crystal & symmetry & case & theory & remark & result & observed \\
\hline
V2RuCoSi2 & Pmn21 & +2.4% shear strain between [010] and [001] & WC & - & calculated E$_{gap}$ 0.0 eV & - \\
Cs$_2$AgGaCl$_6$ & P-3m1 & uniaxial ε_[0001] = +2.4%, ε$_⊥$ = 0 & PW91 & - & CBM effective mass 0.75 m₀ & - \\
ordered CsNiCl$_{1.5}$I$_{1.5}$ & Cm & antiferromagnetic order between adjacent (001) planes & r²SCAN & doubtful: it includes the strain energy of another functional's geometry & relative energy E$_{rel}$ (FM-initialized state taken as zero) -6.20 meV per Ni atom & - \\
Sn$_2$CGe & Pmm2 & - & PBEsol+D3 & - & enthalpy of formation 0.6 eV per atom & - \\
ZrCd & P4/nmm & keeping the ZrAg lattice & GGA-PBE & - & calculated E$_{gap}$ 0.0 eV & - \\
ordered Mg$_{0.25}$Cd$_{0.25}$Zn$_{0.5}$O & Amm2 & +2.4% equibiaxial strain in (001) & MS2 & - & CBM effective mass 0.18 m₀ & - \\
PbGe5 & C2/m & +3% uniaxial strain along [100] & GGA-PBE & - & lattice parameter a 16.30 Å; lattice parameter b 4.115 Å; c 10.09 Å; density 5.819 g/cm3; avg. NN distance r$_{NN}$ 2.548 Å; d$_{min}$(Ge–first shell) 2.457 Å & - \\
CsRbPdIBr5 & Imm2 & +3% shear strain between [010] and [100] & HSE06@PBE & - & calculated E$_{gap}$ 1.0 eV & - \\
BVC$_2$ & P3m1 & - & r²SCAN & - & lattice parameter a 2.899 Å; c 9.956 Å; density 3.931 g/cm3; avg. NN distance r$_{NN}$ 1.763 Å & - \\
Ba$_2$SrZr$_3$O$_9$ & Cmmm & - & rigid-ion Morse (force field) & - & average volume per atom 15 A^3/atom & - \\
CdI2-type hafnium disulfide & - & - & HSEsol & - & calculated smallest valence-to-conduction band gap at the same k-point 2.605 eV & - \\
ZrTi$_6$N$_7$ & R-3m & uniaxial strain ∥ [1-100]: +1.5% & LAK & - & average volume per atom 10 A^3/atom & - \\
BaSrCr2O6 & Fm-3m & +2% biaxial strain in the (001) plane & GGA-PBE & - & calculated E$_{gap}$ 0.0 eV & - \\
Sr$_2$FeOsO$_6$ & P4/mmm & P4/mmm-type order, 33% pairs of dissimilar atoms & GGA-PBE & - & density 6.941 g/cm3; avg. NN distance r$_{NN}$ 2.100 Å & - \\
indium antimonide-IV & Cmcm & uniaxial strain ∥ [001]: +0.8% & MACE-MPA-0 (machine-learned potential) & doubtful: it relaxed to a cell whose proportions differ from the given one's by over 8% & average volume per atom 30 A^3/atom & unstrained InSb (F-43m): volume = 33.85 Å³/atom (diffraction) \\
ordered In$_{0.25}$Al$_{0.75}$P$_{0.5}$As$_{0.5}$ & Pmm2 & - & GGA-PBE & - & average volume per atom 23 A^3/atom & - \\
NaKCoF4 & I4mm & on the lattice of NaKMnF4 & vdW-DF & - & calculated E$_{gap}$ 0.0 eV & - \\
Mo4SSe4Te3 & P3m1 & - & PET-OMat-S+D3(BJ) (machine-learned potential) & - & enthalpy of formation -0.5 eV per atom & - \\
Li$_2$NiAlO$_4$ & C2/m & - & optB88-vdW & doubtful: it includes the strain energy of another functional's geometry & enthalpy of formation -2.3 eV per atom & - \\
NbCu & P-6m2 & - & GGA-PBE & - & density 8.424 g/cm3; avg. NN distance r$_{NN}$ 2.762 Å; lattice parameter a 2.762 Å; c 4.669 Å; ⟨d⟩ from the Nb site to its 12 NNs 2.794 Å & - \\
Ni$_2$CuSn & Pm-3m & - & GGA-PBEsol & doubtful: it includes the strain energy of another functional's geometry & energy relative to the Fm-3m ordering 113.1 meV/atom & - \\
4H-carbon & - & - & GGA-PBE & - & average volume per atom 6 A^3/atom & C (Fd-3m): volume = 5.67 Å³/atom (diffraction) \\
MnIr$_3$ & Cmcm & - & GGA-PBEsol & - & average volume per atom 13 A^3/atom & - \\
BaSrF4 & P4/mmm & +1% biaxial strain in the (100) plane & GGA-PBE & - & c 6.168 Å; density 4.423 g/cm3; avg. NN distance r$_{NN}$ 2.600 Å; d$_{min}$(Ba–first shell) 2.680 Å; maximum distance from Ba to its first-shell neighbors 2.702 Å; perpendicular strain ε$_⊥$ along the (100) normal -0.912 % & - \\
fcc tantalum & - & - & PW91 & doubtful: the cell is unstable against strain in DFT & c$_{11}$ 119.7 GPa; c$_{12}$ 241.6 GPa; c$_{44}$ 55.74 GPa & - \\
Sr$_2$HfMnO$_6$ & P4/mmm & at p = 5 GPa & GGA-PBEsol & not the ground state & lattice parameter a 3.952 Å; c 7.729 Å; density 6.942 g/cm3; avg. NN distance r$_{NN}$ 2.070 Å; d$_{min}$(Mn–first shell) 1.820 Å; maximum distance from Mn to its first-shell neighbors 1.976 Å & - \\
Mg4ZnCdO6 & Pm & +1% biaxial strain in the (001) plane, other dimensions held & r²SCAN & doubtful & reciprocal of the direction-averaged inverse hole effective mass 1.656 m₀ & - \\
Nb$_3$Al$_5$ & Pmmm & - & GGA-PBEsol & - & average volume per atom 16 A^3/atom & - \\
NbRuRhCo & Pmmm & +1.5% equibiaxial strain in (001) & GGA-PBEsol & - & density of states within about 0.2 eV of the Fermi energy 0.914 states/eV per atom; average electron speed at the Fermi level 3.931 10⁵ m/s; strain energy 7.549 meV/atom; mean in-plane normal stress in the tension-positive convention 6.183 GPa & - \\
rhombohedral barium titanate & - & uniaxial strain ∥ [0001]: -1.5% & RPBE & - & strain energy 1.586 meV/atom; longitudinal stress in uniaxial tension (+) or compression (−) -2.475 GPa & - \\
AuCu$_3$Ge$_4$ & P2/m & uniaxial strain ∥ [100]: +3% & GGA-PBEsol & - & density of states within about 0.2 eV of the Fermi energy 0.354 states/eV per atom; strain energy 6.214 meV/atom; longitudinal stress in uniaxial tension (+) or compression (−) 4.131 GPa & - \\
ordered Mg$_{0.75}$Zn$_{0.25}$S & Pm-3m & - & SevenNet-l3i5 (machine-learned potential) & - & average volume per atom 18 A^3/atom & - \\